We ran revPBE+D3 on BaMn2As2 (I4/mmm) and found that its v_L is 4.01 km/s, its transverse sound velocity is 2.38 km/s and its T_Debye is 283 K. When BaMn2As2 (I4/mmm) is measured, the Debye temperature is 246 K (tetragonal ThCr2Si2-type, calorimetric, low-temperature heat capacity).